First-principles data

Task: estimate the DD-r2SCANH with spin-orbit coupling result for KInSe2 in I-42d.
Answer: computed band gap Eg 2.94 eV
Experiment gives KInSe2 (C2/c) an optical gap of 2.71 eV (at an unstated temperature, from a Tauc plot of absorption, on a film).